When RbTi2(PO4)3 (R-3c) is measured, the volume is 12.97 Å³/atom (295 K, diffraction). Calculations on RbTi2(PO4)3 (R-3c) with PBE0 yield a volume of 13.1 Å³/atom. Measurements on CsI (Pm-3m) find a zone-centre LO phonon of 88 cm⁻¹ (CsCl type). Calculations on CsCl-type CsI (Pm$\bar{3}$m, No. 221) with PBE+D3 yield a highest phonon at Γ with LO-TO splitting of 86.7 cm⁻¹ and a LO phonon at Γ of 86.7 cm⁻¹. With GGA-PBE, we obtain for AlLa (Cmcm, No. 63) an energy of formation of -0.41 eV/atom. In the lab, Ni (Fm-3m) shows an ordered moment of 0.62 μB (for Ni, neutron scattering). Calculations on Ni (Fm$\bar{3}$m, No. 225) with r²SCAN yield a spin moment of Ni of 0.82 μB. Experiment gives Cu2MgSiS4 (Pmn21) a band gap of 3.2 eV (powder, UV/Vis/NIR diffuse reflectance). With revTPSS, we obtain for Cu2MgSiS4 (Pmn21) a calculated band gap of 1.84 eV. With PBE0, we obtain for Cs2KMnF6 (Fm-3m) an energy of formation of -2.91 eV/atom. In experiments on AgYbGe (P-62m), the ordered moment is 1.62 μB (for Yb, neutron diffraction). With r²SCAN+D4, we obtain for AgYbGe (P$\bar{6}$2m, No. 189) a spin moment of Yb of 0.36 μB. When Ni3V (I4/mmm) is measured, a = 3.543, c = 7.221 Å. With GGA-PBEsol, we obtain for D022 Ni$_3$V (I4/mmm, No. 139) a lattice constant a of 3.482 Å and a lattice constant c of 7.110 Å. In the lab, RuS2 (Pa-3) shows a formation enthalpy of -206 kJ/mol (298 K). Calculations on pyrite-type RuS2 (Pa-3) with GGA-PBE yield an energy of formation of -0.56 eV/atom. As measured, GaTlSe2 (C2/c) has a volume of 28.00 Å³/atom (diffraction). Calculations on monoclinic GaTlSe$_2$ with revPBE (remark: it relaxed far from the starting structure) yield a volume of 32.4 Å³/atom. Calculations on C14 Fe$_2$Sc (P6$_3$/mmc, No. 194) with BLYP yield an energy of formation of -0.30 eV/atom. Calculations on enargite-type Cu$_3$PS$_4$ with r²SCAN0 yield a calculated least direct gap of 3.54 eV. Measurements on Zn (P63/mmc) find a Debye temperature of 308 K (calorimetric, from low-temperature heat capacity). Calculations on hexagonal close-packed Zn with HSE06+D3 yield a Debye temperature of 369 K. In experiments on SnMnPd2 (Fm-3m), the saturation moment per atom is 1.058 μB (saturation magnetisation). Calculations on L21 SnMnPd$_2$ with vdW-DF3-opt2 yield a net moment of 1.03 μB/atom. With HSE06+D3, we obtain for Cr$_5$Ge$_3$ (I4/mcm, No. 140) (remark: in its own antiferromagnetic order) a net moment of 0.00 μB/atom. In the lab, Re (P63/mmc) shows a longitudinal speed of sound of 5.36 km/s (298 K), a transverse speed of sound of 2930 m/s (hcp) and a Debye temperature of 430 K (calorimetric, low-temperature limit). With optB88-vdW, we obtain for hcp Re (P6$_3$/mmc, No. 194) a longitudinal speed of sound of 5.34 km/s, a transverse speed of sound of 2.87 km/s and a Debye temperature of 386 K.